DFT-r2SCAN predicts that hexagonal Al$_{3}$Pd$_{2}$La in P6/mmm has a compression modulus of 113 GPa.
PET-OMat-S (machine-learned potential) gives cubic HfC in Fm-3m (constrained to the NbC lattice) a compression modulus of 342 GPa. Measurements on unstrained HfC (Fm-3m) find a bulk modulus of 241 GPa (298 K).
PET-MAD-S 1.6+D3(BJ) (machine-learned potential) predicts that wurtzite InSb has a compression modulus of 45 GPa. Experiment gives InSb (zincblende, F-43m) a bulk modulus of 47.4 GPa.
DFT-PBEsol gives TiSnO4 in Cmmm a compression modulus of 209 GPa.
DFT-r2SCAN gives cubic BiTiO$_{3}$ in Pm-3m a compression modulus of 192 GPa.
Stillinger-Weber (force field) predicts that tetragonal ZnCd$_{2}$SSe$_{2}$ in I-4m2 has a compression modulus of 60 GPa.
PW91 predicts that tetragonal ordered SnS$_{0.5}$Se$_{0.5}$ in P4/mmm (constrained to the Cd$_{2}$SSe lattice) has a compression modulus of 108 GPa.
MACE-MPA-0 (machine-learned potential) predicts that trigonal AlSc$_{2}$Y$_{3}$N$_{6}$ in P3m1 has a compression modulus of 187 GPa.
PET-MAD-S 1.6 (machine-learned potential) gives tetragonal ordered LiBa$_{0.5}$Sr$_{0.5}$Br$_{3}$ in P4/mmm a compression modulus of 32 GPa.
MACE-MPA-0 (machine-learned potential) predicts that TiMoCo6 in P-6m2 has a compression modulus of 197 GPa.
PET-OMat-S (machine-learned potential) predicts that rhombohedral ordered In$_{0.4}$Ga$_{0.2}$Al$_{0.4}$N in R3m has a compression modulus of 150 GPa.
PET-OMat-S (machine-learned potential) gives orthorhombic NiLi$_{2}$As$_{2}$ in Cmcm a compression modulus of 49 GPa.
DFT-PBE predicts that Ag has a compression modulus of 87 GPa. In experiments on it, the bulk modulus is 103.6 GPa (single crystal, from (C11+2C12)/3, ultrasonic).
GFN1-xTB (tight binding) predicts that GaAs in I4mm (at 1.5 GPa) has a compression modulus of 61 GPa. Experimentally, GaAs (F-43m) at ambient pressure has a bulk modulus of 74.8 GPa.
DFT-PBEsol gives trigonal ordered K$_{1.5}$Na$_{0.5}$SeO$_{4}$ in P-3m1 (constrained to the K$_{3}$NaS$_{2}$O$_{8}$ lattice) a compression modulus of 48 GPa.
MACE-MPA-0 (machine-learned potential) predicts that monoclinic FeCrB$_{8}$ in P2/m has a compression modulus of 275 GPa.
PET-OMAD-S (machine-learned potential) gives cubic PbZn in Pm-3m a compression modulus of 45 GPa.
DFT-PBEsol predicts that cubic Sn$_{3}$N$_{4}$ in I-43d has a compression modulus of 77 GPa. When Sn3N4 (γ, spinel, Fd-3m) is measured, the bulk modulus is 149 GPa (equation of state).
DFT-PBEsol gives purple plague (Al$_{2}$Au) a compression modulus of 116 GPa.
PET-MAD-S 1.6 (machine-learned potential) gives hexagonal TlSr$_{2}$AsI$_{2}$ in P-6m2 a compression modulus of 25 GPa.
SevenNet-0 (machine-learned potential) gives ScAlN2 in P4/mmm (at 6 GPa) a compression modulus of 272 GPa.
SevenNet-0 (machine-learned potential) gives Sc2O3 in R-3 a compression modulus of 137 GPa. Experiment gives Sc2O3 (Ia-3) a bulk modulus of 189 GPa (powder, equation of state).
MACE-MPA-0 (machine-learned potential) gives tetragonal HfRuSr$_{2}$O$_{6}$ in P4/mmm a compression modulus of 163 GPa.
PET-MAD-S 1.6 (machine-learned potential) gives CsCl-type PdAl a compression modulus of 149 GPa.